{"compound": "VAg₃", "space_group": "Pm-3m", "method": "DFT (PBEsol)", "net moment [μB/atom]": 0.9}
{"compound": "cinnabar (HgS)", "space_group": "P3221", "lab value": "a = 4.146, c = 9.497 Å (cinnabar)", "method": "HSE06+D3", "remark": "doubtful: two programs disagree under rev-vdW-DF2", "lattice constant a [Å]": 4.280}
{"compound": "Mn3Sn2", "space_group": "Pnma", "system": "-2.25% biaxial strain in the (001) plane", "method": "HSE12", "theoretical band gap [eV]": 0.0}
{"compound": "VAu₄", "space_group": "I4/m", "system": "up-up-down spin configuration", "lab value": "VAu4 (I4/m): ordered moment 1 μB (for V, pulsed-field magnetization)", "method": "DFT (PBEsol)", "density of states within about 0.4 eV of the Fermi level [states/eV per atom]": 0.755, "spin polarisation near the Fermi level [%]": 25.91, "largest spin moment on one atom [μB]": 1.985, "energy relative to the parallel start [meV per V atom]": -42.80}
{"compound": "Mn₂IrCo₂PdGa₂", "space_group": "Fmm2", "method": "BEEF-vdW", "density of states within about 0.4 eV of the Fermi level [states/eV per atom]": 0.479, "spin polarisation near the Fermi level [%]": 23.84, "largest spin moment on one atom [μB]": 3.496}
{"compound": "Ga₂Al₄N₅As", "space_group": "Cm", "method": "DFT-LDA", "density of states within about 0.4 eV of the Fermi level [states/eV per atom]": 0.048}
{"compound": "Sc3Sn", "space_group": "Pm-3m", "method": "WC", "bulk modulus [GPa]": 70}
{"compound": "Sb₂InSn", "space_group": "P4/mmm", "method": "r2SCAN+D3(BJ)", "energy of formation [eV/atom]": 0.0}
{"compound": "Nb₅Ru", "space_group": "P4/mmm", "system": "biaxial ε_∥ = +2%, (001) plane", "method": "DFT (PBEsol)", "volume [Å³/atom]": 17}
{"compound": "ZrPdSi", "space_group": "P6₃mc", "method": "PET-OMat-S (machine-learned potential)", "energy of formation [eV/atom]": -0.9}
{"compound": "orthorhombic YbFeO₃", "method": "DFT (PBEsol)", "remark": "doubtful", "density of states within about 0.4 eV of the Fermi level [states/eV per atom]": 2.136}
{"compound": "Sr2NiAu", "space_group": "P63/mmc", "method": "vdW-DF2", "density of states within about 0.2 eV of the Fermi level [states/eV per atom]": 0.778}
{"compound": "Au₅Sn", "space_group": "C2/m", "lab value": "Au5Sn (ζ′, hcp, R32): formation enthalpy -0.0601 eV/atom", "method": "r2SCAN meta-GGA", "energy of formation [eV/atom]": 0.0}
{"compound": "C5Cl3MnO5Sn", "space_group": "P21/c", "system": "-1% biaxial strain in the (001) plane", "method": "HSE06 hybrid DFT", "theoretical band gap [eV]": 4.7}
{"compound": "CuBSSe", "space_group": "Cc", "system": "biaxial ε_∥ = +1.6%, (100) plane", "method": "sX-LDA", "theoretical smallest direct gap [eV]": 2.361, "median energy of the optical transitions [eV]": 6.319}
{"compound": "Ir₅Si₃", "space_group": "Cmmm", "method": "PET-OMat-S (machine-learned potential)", "lowest optical phonon at the zone centre (negative if imaginary) [cm⁻¹]": -105.3}
{"compound": "V₈Zn", "space_group": "I4/mmm", "system": "under uniaxial strain of +0.5% in the [100] direction", "method": "DFT (PBEsol)", "volume [Å³/atom]": 13}
{"compound": "CaB₆", "space_group": "Pm-3m", "system": "lattice fixed to that of BaB₆", "lab value": "unstrained CaB6 (Pm-3m): bulk modulus 170 GPa (powder, synchrotron XRD in a diamond anvil cell at room temperature)", "method": "PET-MAD-S 1.6 (machine-learned potential)", "bulk modulus [GPa]": 118}
{"compound": "hexagonal close-packed Nb", "method": "SCAN", "density of states within about 0.2 eV of the Fermi level [states/eV per atom]": 1.335, "mean Fermi velocity [10⁵ m/s]": 5.044}
{"compound": "La₂S₂Te", "space_group": "Immm", "method": "DFT (PBEsol)", "energy of formation [eV/atom]": -2.0}
{"compound": "KOsOCl4", "space_group": "C2/m", "method": "rev-vdW-DF2", "net moment [μB/atom]": 0.1}
{"compound": "BeAu₂GeSe₄", "space_group": "Ama2", "method": "r2SCAN meta-GGA", "remark": "doubtful: it includes the strain energy of another functional's geometry", "energy of formation [eV/atom]": -0.2}
{"compound": "NiPd₅Si₃", "space_group": "I-4m2", "method": "r2SCAN+rVV10", "volume [Å³/atom]": 15}
{"compound": "AgAuZnSiTe₄", "space_group": "I-4", "method": "DFT (PBEsol)", "volume [Å³/atom]": 29}
{"compound": "SrSnS₂", "space_group": "Pmc2₁", "method": "AM05", "energy of formation [eV/atom]": -1.2}
{"compound": "La₃Rh₂NiSn₃", "space_group": "P-62m", "method": "MACE-MPA-0 (machine-learned potential)", "bulk modulus [GPa]": 85}
{"compound": "Nb₂VN₃", "space_group": "I4/mmm", "method": "PET-OMat-S (machine-learned potential)", "volume [Å³/atom]": 11}
{"compound": "Co₂PtPdNi₄", "space_group": "Pmm2", "method": "DFT (PBEsol)", "volume [Å³/atom]": 12}
{"compound": "BrI", "space_group": "Cmcm", "system": "started as Cmc21", "method": "rev-vdW-DF2", "energy relative to the Cmcm structure [meV/atom]": -0.09}
{"compound": "InSnO₃", "space_group": "P-31m", "system": "under biaxial strain of -2.4% in the (0001) plane, other dimensions fixed", "method": "mTASK", "theoretical band gap [eV]": 2.5}
{"compound": "CO", "space_group": "Pnma", "system": "at 2 GPa", "method": "r2SCAN+D3(BJ)", "remark": "doubtful", "hole mass (harmonic mean over directions) [m_e]": 3.614}
{"compound": "PtPdCuGa", "space_group": "P4mm", "method": "DFT (PBEsol)", "density of states within about 0.2 eV of the Fermi level [states/eV per atom]": 0.268, "mean Fermi velocity [10⁵ m/s]": 8.641, "shear modulus (Hill average) [GPa]": 61.47, "Young's modulus (Hill average) [GPa]": 166.9, "elastic constant C11 [GPa]": 284.4, "elastic constant C12 [GPa]": 136.8}